DFT results

monoclinic Ga3Al5N8 (Pm); HSE06 hybrid DFT; theoretical electronic band gap 4.56 eV
rhombohedral Fe2Co3Mn3 (R-3m); DFT (PBEsol); density 8.687 g cm⁻³; nearest-neighbor distance averaged over all atoms 2.408 angstrom; length of lattice vector a 3.933 angstrom; unit-cell edge length c 19.41 angstrom; ⟨d⟩ from the Mn site to its 14 NNs 2.574 angstrom
cuprite (Cu2O), +2.4% biaxial strain in the (110) plane; DFT-LDA; theoretical electronic band gap 0.48 eV [measured: unstrained Cu2O (cuprite, Pn-3m): band gap = 2.1 eV]
tetragonal Li6NBr3 (I4/m), started as Cm; HSE06@PBE; theoretical E_g^dir 3.502 eV
rhombohedral RuCo2NiSi8 (R3m), +1% biaxial strain in the (10-10) plane; PET-OMat-S (machine-learned potential); volume 13.6 Å³ per atom
monoclinic TaMo5 (P2/m); PET-OMAD-S (machine-learned potential); volume 15.7 Å³ per atom
M'-YTaO4 (P2/c), +2.4% biaxial strain in the (010) plane; DFT (PBEsol); length of lattice vector a 5.227 angstrom; cell parameter along the b axis 5.300 angstrom; unit-cell edge length c 5.414 angstrom; density 7.444 g cm⁻³; nearest-neighbor distance averaged over all atoms 1.991 angstrom; minimum first-shell coordination distance d_min of Ta 1.883 angstrom [measured: YTaO4 (M' monoclinic, P2/c): density = 7.55 g/cm³ (lightly doped phosphor); YTaO4 (P2/c): a = 5.11, c = 5.292 Å (XRD, on the paper's own axes)]
rhombohedral NaTiO2 (R3m); DFT-LDA; electronic DOS in a window of about ±0.2 eV centered on the Fermi energy 0.481 states/eV per atom; avg. Fermi velocity v_F 3.227 10⁵ m/s
monoclinic In3Ga5TeSe7 (Cm), +1.6% biaxial strain in the (100) plane; HSE06@PBE; theoretical E_g^dir 0.732 eV
ZrNCl, 2D sheet; PBE0@PBE; ionisation energy 7.74 eV
rhombohedral Lu4IrAuAg2 (R-3m), -2.4% uniaxial strain along [0001]; r2SCAN+rVV10; electronic DOS in a window of about ±0.2 eV centered on the Fermi energy 0.522 states/eV per atom
orthorhombic TiSi2O6 (C222); RPBE; orientationally averaged effective hole mass (harmonic average) 2.182 m0